With r²SCAN+rVV10, we obtain for Sr2HfS4 [Pbca] a total magnetic moment per atom of 0.00 μ_B/atom. Calculations on Hf3N2 [P6_3mc] with r²SCAN+rVV10 yield an elastic shear modulus of 122 GPa and an E of 309 GPa. Calculations on HgSbAs [P3m1] with r²SCAN+rVV10 yield a compression modulus of 34 GPa. With r²SCAN, of the electrons alone, at long wavelengths, we obtain for AuScO2 [P63/mmc] a refractive index anisotropy (Δn) of 0.265 and an index of refraction of 2.572. With r2SCAN meta-GGA, we obtain for Li2MgFeSi5O13 [P-1] a heat of formation of -2.78 eV atom⁻¹. Calculations on a neutral O vacancy in MgZrO3 [R-3] (O-rich) with r2SCAN meta-GGA yield a ΔE_f of 7.09 eV. With r2SCAN meta-GGA, we obtain for a (010)-oriented surface of TiWB [Cmcm] (remark: on the Ti side of (010), O nearest to Ti, H to B) a dissociation barrier of adsorbed H2O (r2SCAN) of 0.18 eV and a r2SCAN transition-state energy for H2O dissociation of -0.702 eV. With r²SCAN+rVV10, we obtain for Ta2Fe3Ge [P6_3/mmc] an elongation of the equilibrium morphology of 1.07, a Wulff shape flatness of 1, a percentage of total facet area from the dominant form in the equilibrium morphology of 30 %, a weighted surface energy γ̄ (Wulff shape) of 2.914 J/m2, a formation energy of a 5 nm nanoparticle of 0.042 eV atom⁻¹ and a sphericity of the equilibrium crystal shape of 0.98. Calculations on Cs2PdBi2 [Cmcm] with HSE06 hybrid DFT yield a calculated direct band gap of 1.30 eV and a calculated band gap with SOC of 0.85 eV. Calculations on Sc2Al3 [Fdd2] with r²SCAN+rVV10 yield an average volume per atom of 19.1 Å^3/atom. Calculations on a (114)-oriented surface of TiV2B4 [Immm] with r2SCAN meta-GGA yield a vacuum work function of 4.08 eV. With r²SCAN+rVV10, we obtain for the (001) surface of La2Sc2O [P4/mmm] a γ_surf of 1.30 J/m2. Calculations on YZr3N4 [Cmmm] with r2SCAN meta-GGA yield an elastic shear modulus of 160 GPa and an E of 393 GPa. Calculations on a (101)-oriented surface of Mo2O5 [I-4] with r²SCAN+U yield a γ_surf of 0.66 J/m2. With HSE06 hybrid DFT, we obtain for MnInAlSe4 [I-4] a calculated band gap of 2.55 eV. Calculations on a (11-20)-oriented surface of hexagonal FeInO3 with r²SCAN+U yield a γ_surf of 1.39 J/m2. With HSE06 hybrid DFT, we obtain for BaTa2O6 [Fm-3m] a total magnetic moment per atom of 0.00 μ_B/atom. Calculations on a (11-2)-oriented surface of PtAu5 [C2/m] with r2SCAN meta-GGA yield a vacuum work function of 5.30 eV. With HSE06 hybrid DFT, we obtain for Ga2AlN3 [Imm2] a calculated band gap of 3.77 eV. When Ga2AlN3 (alloy, P63mc) is measured, the band gap is 4.09 eV (film, photoluminescence peak). Calculations on MgHg2Se2S [Cmc2_1] with r2SCAN meta-GGA yield an elastic shear modulus of 15 GPa and an E of 41 GPa. With r²SCANh, we obtain for TiV2O4 [P-1] a calculated direct band gap of 1.27 eV, a density of 4.88 g/cm³ and an E_hull (compound itself excluded from the hull) of 62 meV per atom. Calculations on a (10-12)-oriented surface of CaZrNi2As2 [P-3m1] (nonmagnetic calculation) with r²SCAN+rVV10 yield a γ_surf of 1.44 J/m2. Calculations on the (11-22) surface of AuGaTe [P-3m1] with r2SCAN meta-GGA (remark: perhaps lowered by a distortion) yield a γ_surf of 0.13 J/m2. Calculations on NaTaN2 [R-3m] with r2SCAN meta-GGA yield a calculated band gap of 1.63 eV.